DFT results

compound	symmetry	system	method	remark	result	expt.
cristobalite-like boron orthophosphate	-	-1% uniaxial strain along [110]	r2SCAN meta-GGA	-	energy relative to the unstrained cell 0.345 meV/atom; uniaxial stress, positive in tension -1.050 GPa	-
beta-Mg3As2	P-3m1	-	vdW-DF-C09	-	energy of formation -0.65 eV/atom	Mg3As2 (phase not stated): formation enthalpy = -440 kJ/mol (298 K, Knudsen effusion mass spectrometry)
SiWO5	I4mm	at 8 GPa	GGA-PBE	doubtful	hole mass (harmonic mean over directions) 1.324 m_e	-
Nb3Sb	Pm-3n	-	WC	doubtful	density of states within about 0.2 eV of the Fermi level 0.485 states/eV per atom	-
Ti5Sn3	P63/mcm	+2.4% biaxial strain in the (0001) plane, other dimensions held	GGA-PBE	-	mean distance to the nearest neighbour 2.798 Å; shortest distance from Sn to its first shell of neighbours 2.824 Å; longest distance from Sn to its first shell of neighbours 3.274 Å	-
C7Si	P3m1	-	r2SCAN meta-GGA	-	bulk modulus 348 GPa	-
ordered Cd0.6Zn0.4S	I4/mmm	on the lattice of Mg3Zn2S5	GGA-PBEsol	-	lowest optical phonon at the zone centre (negative if imaginary) 39.71 cm⁻¹	-
WTeO6	P4/mmm	-	GGA-PBEsol	-	lowest optical phonon at the zone centre (negative if imaginary) -119.1 cm⁻¹	-
MnVAsSb	P3m1	at 6 GPa	r2SCAN meta-GGA	-	density of states within about 0.2 eV of the Fermi level 0.527 states/eV per atom; mean Fermi velocity 2.746 10⁵ m/s; spin polarisation near the Fermi level 14.22 %; largest spin moment on one atom 3.092 μB	-
Al4TeSeS2	P3m1	+1.5% biaxial strain in the (0001) plane	DFT-LDA	-	volume 24.1 Å³/atom	-
MnFe2	Fmmm	+1.6% biaxial strain in the (010) plane, other dimensions held	PET-OMat-S (machine-learned potential)	-	energy relative to the unstrained cell 6.590 meV/atom; mean in-plane stress, positive in tension 5.554 GPa	-
LS2 (Li2Si2O5)	Ccc2	-	GGA-PBE	-	volume 11.8 Å³/atom	volume = 11.23 Å³/atom (293 K, diffraction)